Simulation summary

PET-OMAD-S (machine-learned potential) run on C2SiTa [P3m1, trigonal] finished: compression modulus = 204 GPa
rigid-ion Morse (force field) run on nickel oxide [R-3m, rhombohedral] finished: compression modulus = 193 GPa; vs lab value: bulk modulus 203 GPa (powder, synchrotron x-ray diffraction to 8 GPa)
PBE run on face-centered cubic magnesium finished: compression modulus = 36 GPa; vs lab value: Mg (hexagonal, P63/mmc): bulk modulus 36.9 GPa (single crystal, 0 K, Reuss value from single-crystal elastic constants)
PBEsol run on half-Heusler LiZnAs [F-43m] finished: compression modulus = 63 GPa
GFN1-xTB (tight binding) run on AsB4P2Sb [Cm, monoclinic] finished: compression modulus = 149 GPa
MACE-MPA-0 (machine-learned potential) run on ordered Mg0.8Cd0.2Te [R3m, rhombohedral] finished: compression modulus = 34 GPa
PBEsol run on LiCa2In [Fm-3m] finished: compression modulus = 30 GPa
PBEsol+D3(BJ) run on B2 AgMg, cell parameters taken from AgCd finished: compression modulus = 71 GPa; vs lab value: unstrained AgMg (beta', Pm-3m): bulk modulus 67.6 GPa (single crystal, 150 K, from single-crystal elastic constants)
GFN1-xTB (tight binding) run on ordered Sn0.25Si0.75 [Fmm2, orthorhombic] finished: compression modulus = 76 GPa
PBEsol run on K2TaSbO6 [P4/mmm] finished: compression modulus = 183 GPa
LDA run on ordered CdS0.5Se0.5 [P4/mmm, tetragonal] finished: compression modulus = 85 GPa
PET-OMat-S (machine-learned potential) run on Au3Ag3In2 [P-6m2] finished: compression modulus = 89 GPa
PBE run on B2 CoHf [Pm-3m, cubic] finished: compression modulus = 148 GPa
PBE run on diamond-structure lead [Fd-3m, cubic] finished: compression modulus = 26 GPa; vs lab value: Pb (Fm-3m): bulk modulus 45.8 GPa
PBE run on CrMo2Sc [P2/m, monoclinic] finished: compression modulus = 178 GPa
rVV10 run on 2H-tungsten diselenide [P6_3/mmc, hexagonal] finished: compression modulus = 51 GPa; vs lab value: bulk modulus 72 GPa